We ran DFT-r2SCAN on tetragonal Sc3Ru4Sn(103) (P4/mmm) and found that its surface energy is 1.98 J/m².
When NbAu4 (I4/mmm) is calculated with DFT-r2SCAN, the volume is 17.5 Å³ per atom.
We ran DFT-r2SCAN on hexagonal La6YCd (P-62c) and found that its net moment is 0.00 μB per atom.
When rhombohedral SbTe3 (R-3m) is calculated with vdW-DF3-opt2, the energy of formation is -0.05 eV per atom.
We ran DFT-r2SCAN on orthorhombic Ca3MgPd2Ag (Cmcm) and found that its density is 4.61 g/cm³, its energy above competing phases is 14 meV/atom, its cohesive energy is 3.26 eV/atom and its states at Fermi level is 0.48 per eV per atom.
We ran DFT-r2SCAN on orthorhombic Cs4Mg3F10 (Cmce) and found that its volume is 17.9 Å³ per atom. In experiments on Cs4Mg3F10 (Cmce), the volume is 17.97 Å³/atom (293 K, diffraction).
When trigonal Al2Sn3F12 (P-3m1) is calculated with DFT-r2SCAN, the density is 4.60 g/cm³ and the cohesive energy is 4.63 eV/atom.
We ran G0W0 with the Bethe-Salpeter equation (from r2SCAN) on monoclinic dipotassium ditungstate (K2W2O7) (P2_1/c) (remark: estimated for the indirect exciton, with the direct one at 4.11 eV) and found that its theoretical optical gap by G0W0 and the Bethe-Salpeter equation is 3.42 eV.